Computed values

| crystal | space group | system | lab value | theory | remark | result |
|---|---|---|---|---|---|---|
| Al₂SSe₂ | I4₁md | -3.6% strain along [110], no Poisson relaxation | - | PBE0 | - | theoretical band gap 4.13 eV |
| CoPt₄Ge₃ | I4/mmm | - | - | r2SCAN | - | volume 15.2 Å³ per atom |
| KZn₄As₃ | P4/mmm | - | - | r2SCAN | - | formation energy -0.39 eV per atom |
| SrPdCuGe2 | I-4m2 | - | - | HSE06 | doubtful: it includes the strain energy of another functional's geometry | formation energy -0.57 eV per atom |
| TiZnAl | P63/mmc | +1% uniaxial strain along [1-100] | - | HSE06 | - | energy relative to the unstrained cell 0.987 meV/atom; uniaxial stress, positive in tension 2.041 GPa |
| Sr4Zr3O10 | I4/mmm | +3% uniaxial strain along [100] | - | SevenNet-l3i5+D3(BJ) (machine-learned potential) | - | energy relative to the unstrained cell 10.24 meV/atom; uniaxial stress, positive in tension 6.996 GPa |
| ScHTeSe | Cmc21 | - | - | LDA | doubtful: it includes the strain energy of another functional's geometry | formation energy -0.86 eV per atom |
| PtGe | P63/mmc | - | PtGe (orthorhombic MnP-type, Pnma): Debye temperature = 274 K (ceramic, calorimetric, low-temperature specific heat fit below 6 K) | r2SCAN | - | elastic Debye temperature 258.6 K |
| Pb₂AlTaO₆ | P4/mmm | P4/mmm-ordered, unlike-pair fraction 33% | - | PET-OMAD-S (machine-learned potential) | - | energy relative to the Fm-3m order 12.39 meV/atom |
| Mn4GaTl | Cmmm | - | - | PBEsol | - | density of states within about 0.2 eV of the Fermi level 1.041 states/eV per atom |
| Zr₈OsRu | P1̄ | - | - | HISS | - | density of states within about 0.2 eV of the Fermi level 0.850 states/eV per atom |
| zirconium dodecaboride (ZrB₁₂) | Fm3̄m | +2% (001) biaxial strain | - | PBEsol | - | density of states within about 0.4 eV of the Fermi level 0.103 states/eV per atom; energy relative to the unstrained cell 9.829 meV/atom; mean in-plane stress, positive in tension 9.950 GPa |
| Sn₆Ge₅Si | P3m1 | - | - | mBEEF | doubtful: it includes the strain energy of another functional's geometry | formation energy 0.14 eV per atom |
| Co₂PtPd | Pmmm | - | - | PBEsol+DMFT | - | largest lasting moment of a d shell in the paramagnet 1.557 μB; largest instantaneous moment of a d shell 1.883 μB; mass enhancement of the quasiparticles 4.302 |
| scandium oxyfluoride (ScOF) | Pmmn | - | ScOF (P21/c): volume = 11.46 Å³/atom (diffraction) | SevenNet-l3i5+D3(BJ) (machine-learned potential) | - | volume 11.7 Å³ per atom |
| Ru₃Pt₂PdNi₆ | Pmm2 | same cell size and shape as Fe₃Pt₂PdNi₆ | - | r2SCAN | - | theoretical band gap 0.00 eV |